Computed values

BaO3Ta (Pm-3m), -1% biaxial strain in the (111) plane; PBEsol; volume 13.4 Å³/atom
CuO2Sn (P4mm); PBE+D3(BJ); volume 15.2 Å³/atom
Nb2Se3Te (P3m1), at 4 GPa; rev-vdW-DF2; volume 21.5 Å³/atom
Al4GaSb5 (Imm2); LDA; volume 28.6 Å³/atom
Ga2Te4Zn (Ama2); PBE+D3; volume 30.4 Å³/atom
Cd4SSe2Te (Cm), -1% uniaxial strain along [010]; Stillinger-Weber (force field); volume 28.2 Å³/atom
AuCl (P63mc); PBEsol; volume 21.8 Å³/atom
PtIn2 (I4/mcm); LDA; volume 19.7 Å³/atom; vs observed: PtIn2 (Fm-3m): volume = 21.37 Å³/atom (diffraction)
NiPdSi (P3m1), +0.5% uniaxial strain along [1-100]; SevenNet-l3i5 (machine-learned potential); volume 13.2 Å³/atom
PbCdSe2 (P3m1); PET-OMAD-S (machine-learned potential); volume 32.9 Å³/atom
AuCu3Sn4 (P-6m2); PET-OMAD-S (machine-learned potential); volume 19.3 Å³/atom
Co3MoNi3Ta (Pm), -2.25% biaxial strain in the (001) plane; PBE; volume 11.6 Å³/atom
As2CaPd2 (I4/mmm); PET-MAD-S 1.6 (machine-learned potential); volume 18.9 Å³/atom
Si2GeSn (P-4m2), +0.8% uniaxial strain along [110]; PET-OMAD-S (machine-learned potential); volume 24.0 Å³/atom
WMoN2 (P63/mmc), +1.5% biaxial strain in the (0001) plane; PET-MAD-S 1.6 (machine-learned potential); volume 10.3 Å³/atom
rock-salt PbS; PET-OMat-S (machine-learned potential); volume 27.0 Å³/atom; vs observed: volume = 26.06 Å³/atom (250 K, diffraction)
InGaTe2 (R3m); PBE+D3(BJ); volume 32.5 Å³/atom
Ge5Si3 (P-43m), +1% biaxial strain in the (001) plane; LDA; volume 21.1 Å³/atom
MgN2Sn (I-42d); PBE; volume 14.3 Å³/atom
wurtzite CdS (P63mc), -2.4% biaxial strain in the (0001) plane; revTPSS; volume 25.2 Å³/atom; vs observed: unstrained CdS (P63mc): volume = 25.12 Å³/atom (diffraction)
GeMg2O6Sn (R3), -2% biaxial strain in the (11-20) plane; rigid-ion Morse (force field); volume 10.1 Å³/atom
NbWTi2O8 (Immm); LDA; volume 10.8 Å³/atom
Cu4Ga2Hf3 (P-62m); PET-OMAD-S (machine-learned potential); volume 15.3 Å³/atom
CdMgO4Pb2 (Pm); PBE; volume 19.7 Å³/atom